KRuO4 [I41/a] by r2SCAN meta-GGA → average on-site force constant of K 36 N/m, average on-site force constant of Ru 918 N/m, average on-site force constant of O 238 N/m
MgHgTe2 [P-4m2] by r2SCAN meta-GGA → powder d_eff 73.4 pm/V, maximum SHG coefficient d for parallel pump and harmonic polarizations 100 pm/V, Miller's rule coefficient Δ 0.222 pm/V
CaP2N4 [#9] by r2SCAN meta-GGA → E_f -0.97 eV per atom
clinopyroxene CaNiGe2O6, at T = 300 K by r2SCAN+U → cubic-to-harmonic force ratio in percent at classical thermal displacements 15, percent of heat-carrying phonon scattering due to four-phonon processes 7, coherence contribution to lattice thermal conductivity in percent 9
La3CuGeS7 [P63] by r2SCAN meta-GGA → highest polar LO phonon frequency 429 1/cm
Mg30NiFeO32 [P4/mmm] by r2SCAN+U → rms thermal displacement of Mg atoms parallel to c at 298 K 0.063 angstrom, Mg RMS displacement ⊥ c at 298 K 0.063 angstrom, rms thermal displacement of Ni atoms parallel to c at 298 K 0.058 angstrom, Ni RMS displacement ⊥ c at 298 K 0.058 angstrom, rms thermal displacement of Fe atoms parallel to c at 298 K 0.063 angstrom, Fe RMS displacement ⊥ c at 298 K 0.059 angstrom
Ga-1212 Sr2EuCu2GaO7 by r2SCAN meta-GGA → Sr RMS displacement per axis at 298 K 0.087 angstrom, Eu RMS displacement per axis at 298 K 0.065 angstrom, Cu RMS displacement per axis at 298 K 0.072 angstrom, Ga RMS displacement per axis at 298 K 0.075 angstrom, O RMS displacement per axis at 298 K 0.090 angstrom
DyOF [R-3m], holes by HSE06 hybrid DFT → highest power factor normalised by the relaxation time at room temperature 18 ×10¹⁰ W/(m K² s), highest power factor normalised by the relaxation time at 600 K 32 ×10¹⁰ W/(m K² s), highest power factor normalised by the relaxation time at 900 K 39 ×10¹⁰ W/(m K² s)
minrecordite (CaZn(CO3)2) by r2SCAN meta-GGA → static k value 9.3
GeO2 (germanium dioxide) [#46] by r2SCAN meta-GGA → static k value 4.1; vs measured: GeO2 (P42/mnm): static permittivity 14.5 (single crystal, in the basal plane, infrared reflectance)
Ca2B2O5 [P21/c] by r2SCAN meta-GGA → static k value 7.6
SrTeSe2 [#6], conduction-band electrons by r2SCAN with spin–orbit coupling (remark: The undoped crystal's own electrons and holes change the coefficient by 10 μV/K or more up to 10¹⁸ per cm³ at 600 K and up to 10¹⁹ at 900 K, and the second set's often at heavier doping and lower temperature too. Those values hang on the gap, and on giving electrons and holes the same relaxation time. r2SCAN usually makes a gap too narrow. HSE06 gives these bands a gap of 0.78 eV) → S at carrier concentration 1e+18 cm⁻³ and T = 600 K -435 uV/K, S at carrier concentration 1e+19 cm⁻³ and T = 600 K -289 uV/K, S at carrier concentration 1e+20 cm⁻³ and T = 600 K -140 uV/K, S at carrier concentration 1e+21 cm⁻³ and T = 600 K -65 uV/K